DFT results

* 2H-WS2, shear strain of +3.6% between the [0001] and [11-20] directions: rev-vdW-DF2 theoretical minimum direct band gap 1.793 eV [experiment: unstrained WS2 (P63/mmc): smallest direct gap 1.98 eV (300 K, A exciton transition energy, exciton binding not added)]
* SrHgO2 (P6_3/mmc, no. 194): HSE06 theoretical minimum direct band gap 4.024 eV
* Fr2AgGaF6 (Fm-3m, no. 225), +1.5% biaxial strain parallel to (111): HSE03 theoretical minimum direct band gap 4.576 eV, strain energy per atom 1.649 meV per atom, mean in-plane stress (negative in compression) 0.956 GPa
* CdZn5Se6 (P3m1, no. 156): HLE16 theoretical minimum direct band gap 2.136 eV [experiment: CdZn5Se6 (alloy, F-43m): band gap 2.43 eV (295 K, free-exciton photoluminescence)]
* LaAgCdAs2 (P3m1, no. 156): r2SCAN theoretical minimum direct band gap 0.855 eV
* InAlN2 (Pmn2_1, no. 31), +0.8% axial strain in the [010] direction: HSE06 theoretical minimum direct band gap 2.168 eV [experiment: Al0.5In0.5N (alloy, wurtzite, P63mc): optical gap 2.56 eV (film, sputtered on sapphire, degenerate n-type 10^20-10^21 cm-3, Burstein-Moss shifted)]
* Mg4SeTe3 (I-42m, no. 121): evGW@r2SCAN theoretical minimum direct band gap 4.016 eV
* CsNa2RhCl6 (R-3, no. 148), under an applied pressure of 6 GPa: LDA theoretical minimum direct band gap 1.888 eV
* Ge3P4 (P-43m, no. 215): ωB97X theoretical minimum direct band gap 4.896 eV
* MgLaLuSiO6 (R3, no. 146): HSE06 theoretical minimum direct band gap 7.009 eV
* BeZn3Te4 (P-4m2, no. 115): HSE06 theoretical minimum direct band gap 2.638 eV
* Mg7ZnO8 (Pmmm, no. 47): HSE06 theoretical minimum direct band gap 5.956 eV